[DFT-r2SCAN] cotunnite-type strontium dihydride: ΔEf = -0.7 eV/atom; vs measured: formation enthalpy -42.3 kcal/mol (distorted PbCl2 type)
[DFT-r2SCAN] Rb4GeP4S12 in C2/c, no. 15: theoretical band gap = 2.5 eV; vs measured: Rb4GeP4S12 (monoclinic): band gap 3.0 eV
[DFT-HSE06] neodymium mononitride (NdN) in Fm-3m, no. 225, using the r²SCAN-relaxed structure (remark: 4f levels left out): theoretical band gap = 0.6 eV
[CAM-B3LYP] SnNb2O6 in C2/c, on the r2SCAN structure: theoretical band gap = 5.3 eV; vs measured: band gap 2.4 eV
[r2SCAN+D3] GdK3F6 in P2_1/c, no. 14 (remark: the highest of several in any direction; with HSE06's ε∞): long-wavelength LO phonon frequency ωLO = 446 cm^-1
[rVV10] nickel thiophosphate (NiPS3) in C2/m, no. 12: ΔEf = -0.3 eV/atom
[r2SCAN+D4] CuCdSe2O6 in P2_1/c, no. 14: spin moment at the Cu site = 0.68 μ_B
[r2SCAN0] hexagonal iron monogermanide: spin moment at the Fe site = 3.05 μ_B; vs measured: ordered moment 1.67 μB (hexagonal, for Fe, 4.2 K)
[AM05] rock salt vanadium mononitride: volume = 8 Å3/atom; vs measured: volume 8.82 Å³/atom (293 K, diffraction)
[LAK] molybdenum(III) bromide (MoBr3) in Pmmn, no. 59: volume = 31 Å3/atom; vs measured: volume 28.53 Å³/atom (diffraction)
[revTPSS] C15 ZrFe2 in Fd-3m: stiffness matrix element C33 = 250 GPa, stiffness matrix element C44 = 96.2 GPa, stiffness matrix element C66 = 96.2 GPa
[vdW-DF-cx] AlNdGe in I4_1md, no. 109: lattice parameter along the a axis = 4.219 angstrom, cell parameter along the c axis = 14.680 angstrom; vs measured: a = 4.236, c = 14.657 Å (LaPtSi-type tetragonal, 300 K, powder XRD)
[PBE0] gillespite I (FeBaSi4O10): lattice parameter along the a axis = 7.539 angstrom, cell parameter along the c axis = 16.287 angstrom; vs measured: a = 7.495, c = 16.05 Å (gillespite, X-ray diffraction)
[HSE06+D3] ZnYCsSe3 in Cmcm, no. 63: ΔEf = -1.7 eV/atom
[rev-vdW-DF2] NaCl-type rubidium bromide (remark: without LO-TO splitting): top zone-centre optical mode = 92 cm^-1; vs measured: RbBr (Fm-3m): highest zone-centre phonon 88 cm⁻¹ (film, far-infrared transmission)
[HSEsol] rock salt cobalt monoxide in Fm-3m, no. 225: lattice parameter along the a axis = 4.202 angstrom; vs measured: a = 4.26 Å (298 K)
[DFT-r2SCAN] hcp thulium in P6_3/mmc, no. 194: longitudinal sound speed = 3.14 km s⁻¹; vs measured: longitudinal speed of sound 3.02 km/s
[PBE0] columbite cobalt(II) niobate: volume = 11 Å3/atom; vs measured: volume 11.32 Å³/atom (diffraction)
[vdW-DF3-opt2] zinc-blende AlP in F-43m: longitudinal sound speed = 7.96 km s⁻¹, transverse acoustic velocity = 4.49 km s⁻¹, Debye temperature TD = 538 K; vs measured: Debye temperature 687 K (300 K)
[HSE06 with spin-orbit coupling] cubic rubidium hexaiodotellurate(IV), after r2SCAN+rVV10 structural relaxation: theoretical band gap = 1.5 eV; vs measured: Rb2TeI6 (P4/mnc): optical gap 1.46 eV (300 K, diffuse reflectance)
[r2SCAN0] AgYbGe in P-62m, no. 189: volume = 20 Å3/atom; vs measured: volume 19.81 Å³/atom (diffraction)
[rev-vdW-DF2] CsCl-type RhHo: ΔEf = -0.9 eV/atom; vs measured: formation enthalpy -174 kJ/mol (298 K, high temperature calorimetry)
[vdW-DF2] In3Lu5 in P6_3/mcm, no. 193: ΔEf = -0.2 eV/atom
[DFT-r2SCAN] orthorhombic lanthanum rhodium oxide: volume = 13 Å3/atom; vs measured: volume 12.43 Å³/atom (294 K, diffraction)
[rVV10] Ag2Sc in I4/mmm, no. 139: volume = 19 Å3/atom
[r2SCAN-L] zinc hexathiohypodiphosphate (Zn2P2S6) in C2/m, no. 12: lattice parameter along the a axis = 5.973 angstrom, cell parameter along the b axis = 10.351 angstrom, cell parameter along the c axis = 6.949 angstrom, angle β between lattice vectors a and c = 106.50 °; vs measured: a = 5.97 Å (on the paper's own axes)
[revPBE] α-cobalt(II) orthosilicate: spin moment at the Co site = 2.48 μ_B; vs measured: ordered moment 3.87 μB (single crystal, for Co, 2.5 K, Co1 (4a) site, neutron diffraction)
[HSE06+D3] spinel Sc2ZnS4: theoretical band gap = 1.5 eV; vs measured: band gap 2.1 eV (spinel)
[SCAN] TiMn2 in P63/mmc: volume = 14 Å3/atom; vs measured: volume 13.38 Å³/atom (diffraction)
[revPBE] copper(II) metaarsenite (CuAs2O4) in P4_2/mbc, no. 135 (remark: it relaxed far from the starting structure; in its own antiferromagnetic order): net spin moment = 0.0 μB per atom; vs measured: net moment 0.15 μB/atom (at 1.85 K, by SQUID magnetometry, on randomly oriented crystals)
[DFT-HSE06] potassium cyanide (KCN) in Pmmn, no. 59: theoretical band gap = 7.0 eV
[SCAN] ZrSiS in P4/nmm: stiffness matrix element C33 = 210 GPa, stiffness matrix element C44 = 91.5 GPa, stiffness matrix element C66 = 130 GPa